DFT results

1. Nd₂Mo₄O₁₅ in P1̄, #2: r2SCAN electron DOS effective mass 8.9 m_e, effective density of states in the conduction band at room temperature 6.7e+20 per cm³, energy separation to the next conduction band 0.29 eV, hole effective mass mh* 13 m_e, valence band DOS mass 10 m_e, effective density of states in the valence band at room temperature 7.9e+20 per cm³
2. V2OF5 in P1: r2SCAN+U stiffness matrix element C44 62.9 GPa, stiffness matrix element C55 63.7 GPa, stiffness matrix element C66 55.4 GPa, stiffness matrix element C14 29.4 GPa, stiffness matrix element C15 -1.3 GPa, stiffness matrix element C16 1.4 GPa
3. Co2As2O7 in Cm: r2SCAN+U G-modulus 38.2 GPa, modulus of elasticity 102 GPa, Poisson's ratio 0.34, density 4.82 g/cc, inverse volume compressibility 98.4 GPa, elastic anisotropy index Aᵁ 1.3
4. Sc₂Rh in I4/mcm, #140: r2SCAN magnetic moment at the Sc site 0.08 μB
5. AcSb₃S₆ in P2₁/m, #11, Mössbauer signal from 121Sb nuclei: r2SCAN+rVV10 average isomer shift relative to InSb -6.21 mm/s
6. Ba₄B₁₁O₂₀F in Cmc2₁, #36: r2SCAN V/N 12 A^3/atom [experiment: volume = 12.04 Å³/atom (296 K, diffraction)]
7. BaPt₂Ga in R3̄m, #166: r2SCAN CIELAB lightness 76, CIELAB a* -2, yellowness (b*) 8, chroma C* 8
8. Sr₆Ga₂N in P2₁/c, #14: r2SCAN Sr 4d PDOS at EF (states/eV/Sr atom) 0.12, Ga 4s PDOS at EF (states/eV/Ga atom) 0.002, Ga 4p PDOS at EF (states/eV/Ga atom) 0.35, N 2p PDOS at EF (states/eV/N atom) 0.016
9. La₂NiGaO₆ in P2₁/c, #14: r2SCAN+U electron DOS effective mass 2.4 m_e, effective density of states in the conduction band at room temperature 9.2e+19 per cm³, gap to the next-higher conduction band in the same spin channel 0.00 eV, ΔE from CBM to opposite-spin CBM 1.55 eV, hole effective mass mh* 1.0 m_e, valence band DOS mass 0.82 m_e
10. CaPt₂Sn₂ in P4/nmm, #129: r2SCAN Pt 5d orbital occupancy per atom 9.2, occupied Pt 5d band centre relative to EF -3.55 eV, Sn 5s orbital occupancy per atom 1.5, occupied Sn 5s band centre relative to EF -7.92 eV, Sn 5p orbital occupancy per atom 2.9, occupied Sn 5p band centre relative to EF -3.52 eV
11. ScZrCoIr in F4̄3m, #216: r2SCAN abs(m_spin) on Zr (SOC) 0.15 μB, abs(m_spin) on Co (SOC) 1.55 μB, abs(m_spin) on Ir (SOC) 0.18 μB, total spin moment M_spin with spin–orbit coupling (SOC) 1.07 μB per formula unit
12. BiScIn₂S₆ in P2₁/m, #11: r2SCAN+rVV10 shifted to the HSE06 gap n at 589 nm along the indicatrix axis 43° from the crystallographic c axis 2.87, refractive index for 589 nm light polarised at an angle of 17° to the a-axis 2.99, b-axis refractive index at 589 nm 3.03
13. Sc11Cu4Al9 in Cmmm: r2SCAN CIELAB lightness 80, CIELAB a* 0.00, yellowness (b*) 1, chroma C* 1
14. Rb₃CaNi₂F₉ in P3̄m1, #164: r2SCAN+U energy above the convex hull 2 meV atom⁻¹, density 4.39 g/cc
15. RbLiSO₃·2H₂O in Cm, #8: r2SCAN effective mass of electrons at an angle of 3° to the crystallographic c axis 0.99 m_e, effective mass of electrons along the crystallographic b axis 2.2 m_e, electron mass in a direction 3° away from the perpendicular to the b–c plane 4.3 m_e
16. La2YZnS5 in Cmc21: r2SCAN V/N 23 A^3/atom